Simulation summary

Calculations on ordered Ca₀.₅Ba₀.₅InCl₃ (R3, no. 146) with mTASK yield a computed band gap of 5.9 eV.
Calculations on Ga₂Hf₃ (P4/mbm, no. 127) with PBEsol yield a computed band gap of 0.0 eV.
Calculations on TaZr₄N₄ (I4/m, no. 87) ((001) in-plane biaxial strain of +3%, no out-of-plane cell relaxation) with r2SCAN yield a computed band gap of 0.0 eV.
Experimentally, Sr3SiO (Pnma) has an optical gap of 0.84 eV (from a Tauc plot for a direct gap, at room temperature, by diffuse reflectance, on a pressed powder). Calculations on Sr3SiO (Imma) (+1% biaxial strain in the (100) plane, other dimensions held) with AK13 yield a computed band gap of 1.0 eV.
Calculations on GaRu₂Sc₃ (P4/mmm, no. 123) (+1% biaxial strain parallel to (001)) with HSE06 yield a computed band gap of 0.0 eV.
When CsGeTaS5 (triclinic) at ambient pressure is measured, the band gap is 1.99 eV. Calculations on CsGeTaS₅ (P-1, no. 2) (at a pressure of 2 GPa) with HSE06 yield a computed band gap of 1.6 eV.
With HSE06, we obtain for LaYbSe2S (Cmc21) (+0.75% uniaxial strain along [010]) (remark: 4f levels left out) a computed band gap of 1.3 eV.
With HSE06, we obtain for ScTi₂N (R-3m, no. 166) a computed band gap of 0.0 eV.
Calculations on CuRhSc₂ (Fm-3m, no. 225) with HISS yield a computed band gap of 0.0 eV.
Calculations on CH₃SiNO (Pnma, no. 62) (+2% biaxial strain parallel to (001)) with r2SCAN yield a computed band gap of 6.3 eV.
With HSE06, we obtain for La₄AsPTe₂ (Pmm2, no. 25) (-2% biaxial strain parallel to (001)) a computed band gap of 0.0 eV.
Calculations on Au₃CoC₆N₆ (P-31m, no. 162) with HSE06 yield a computed band gap of 4.3 eV.